K$_{2}$HfF$_{6}$ (potassium hafnium fluoride) (Fm$\bar{3}$m) | DFT (r2SCAN) | mean net atomic charge of K from Bader analysis: 0.92 e | mean net atomic charge of Hf from Bader analysis: 2.85 e | mean net atomic charge of F from Bader analysis: -0.78 e
hafnium tantalum selenide (HfTa$_{2}$Se$_{6}$) (C2/m) | r2SCAN+rVV10 | cell volume per atom: 23 Å^3/atom
yttrium manganese indium carbide (Y$_{2}$MnInC) (P4/mmm) | DFT (r2SCAN) | maximum spin moment within an atomic sphere: 3.21 μ_B
sodium osmium hydride (Na$_{4}$OsH$_{6}$) (R$\bar{3}$c) | DFT (r2SCAN) | hull distance: 0.0 meV/atom | atomisation energy per atom: 2.73 eV/atom | crystal density: 3.53 g cm⁻³ | formation energy with SOC: -0.321 eV/atom
calcium nickel silicide (Ca$_{7}$Ni$_{4}$Si$_{13}$) (P4/m) | DFT (r2SCAN) | average volume of calcium atoms by Bader partitioning: 12.6 Å³ | average volume of nickel atoms by Bader partitioning: 15.4 Å³ | average volume of silicon atoms by Bader partitioning: 20.8 Å³
Ca-Sc-Zr-Bi compound Ca$_{2}$ScZrBi$_{4}$ (P2/m) | r2SCAN+rVV10 | ħω_p: 2.92 eV | RMS Fermi velocity: 6.09 ×10⁵ m/s | product of electrical resistivity ρ and carrier mean free path λ: 37.3 ×10⁻¹⁶ Ω m² | min. plasma freq.: 2.23 eV | Drude plasma energy (maximum over directions): 3.23 eV | ρλ along the most favorable axis: 29.3 ×10⁻¹⁶ Ω m²
pyrochlore F$_{6}$Hg$_{2}$Mn$_{2}$S | hybrid DFT (HSE06) | theoretical minimum direct band gap: 1.23 eV | theoretical band gap with SOC: 1.23 eV
Sc6HfAl (P4/mmm) | DFT (r2SCAN) | electronic density of states at the Fermi level N(E$_{F}$): 1.01 per eV per atom
neodymium rhenium oxide (Nd$_{4}$Re$_{2}$O$_{11}$) (P4$_{2}$/n) | DFT (r2SCAN) | cell volume per atom: 13 Å^3/atom [measured: volume 13.23 Å³/atom (diffraction)]
La$_{4}$N$_{2}$Si (Cmcm) | DFT (r2SCAN) | unscreened Drude ħω_p: 2.38 eV | lowest of the three principal unscreened plasma energies: 1.70 eV | ħω of the lowest plasmon: 11.76 eV | absorptance averaged over the solar spectrum in the opaque limit: 56 % | luminous transmittance T$_{lum}$ for a 10 nm thin film: 43 % | bandwidth of hyperbolic dispersion: 0.04 eV
Pd-Ag-Au compound Pd$_{2}$Ag$_{6}$Au$_{3}$ (P$\bar{1}$) | DFT (r2SCAN) | electronic density of states at the Fermi level N(E$_{F}$): 0.28 per eV per atom
indium tantalum selenide (InTa$_{3}$Se$_{6}$) (P6$_{3}$/mcm) | hybrid DFT (HSE06) | theoretical band gap with SOC: 0.00 eV
La-Cu-Ga compound La$_{2}$Cu$_{3}$Ga (Fmmm) | DFT (r2SCAN) | electronic density of states at the Fermi level N(E$_{F}$): 0.87 per eV per atom
La-Sc-Sn compound La$_{12}$ScSn$_{3}$ (P4/mmm) | DFT (r2SCAN) (remark: metallic, and in good metals electrons carry most of the heat) | K/μ: 1.70 | P-wave velocity V$_{P}$: 3.21 km s⁻¹ | transverse wave speed c$_{T}$: 1.84 km s⁻¹ | v$_{m}$: 2.05 km s⁻¹ | Debye temperature T$_{D}$: 191 K | theoretical minimum κ$_{L}$: 0.38 W/m-K
Ag$_{2}$BaGeS$_{4}$ (I$\bar{4}$2m) | hybrid DFT (HSE06) | theoretical minimum direct band gap: 2.16 eV | theoretical band gap with SOC: 1.66 eV [measured: band gap 2.02 eV (powder, UV-Vis-NIR diffuse reflectance)]
GaS$_{2}$Sc$_{6}$Te$_{3}$ (C2/m) | DFT (r2SCAN) | 450 nm reflectance: 31 % | 550 nm reflectance: 34 % | 633 nm reflectance: 42 % | 650 nm reflectance: 43 %
molybdenum iron carbide (Mo$_{3}$Fe$_{3}$C) (Fd$\bar{3}$m) | DFT (r2SCAN) | cell volume per atom: 12 Å^3/atom
Mg-In-Bi compound Mg$_{4}$In$_{2}$Bi (Cmcm) | DFT (r2SCAN) | cell volume per atom: 25 Å^3/atom
magnesium iridium boride (MgIr$_{3}$B) (R$\bar{3}$m) | DFT (r2SCAN) | average volume of magnesium atoms by Bader partitioning: 5.6 Å³ | average volume of iridium atoms by Bader partitioning: 19.2 Å³ | average volume of boron atoms by Bader partitioning: 5.8 Å³
W-Ru-Ir compound WRuIr$_{2}$ (Cmcm) | DFT (r2SCAN) | shortest Ru–Ir distance: 2.69 Å | shortest W–Ru distance: 2.70 Å
Pr3Al4Si6 (P-3m1) | DFT (r2SCAN) | shear modulus G: 44.4 GPa | modulus of elasticity in tension: 113 GPa | Poisson's ratio: 0.27 | crystal density: 4.21 g cm⁻³ | bulk modulus: 81.1 GPa | universal anisotropy index (5G_V/G$_{R}$ + K$_{V}$/K$_{R}$ − 6): 0.54
cerium chromium nitride (Ce$_{3}$CrN$_{6}$) (Cmc2$_{1}$) | DFT (r2SCAN) | ΔE$_{f}$: -1.3 eV/atom
C$_{14}$H$_{15}$N$_{5}$S$_{2}$ (P$\bar{1}$) | r2SCAN+rVV10 | ΔE$_{f}$: 0.0 eV/atom
Rb2KNpSe4 (P2/m) | r2SCAN+rVV10 | absolute value of the spin moment μ$_{S}$ at the Np site (SOC included): 2.44 μ_B | absolute value of the spin moment μ$_{S}$ at the Se site (SOC included): 0.12 μ_B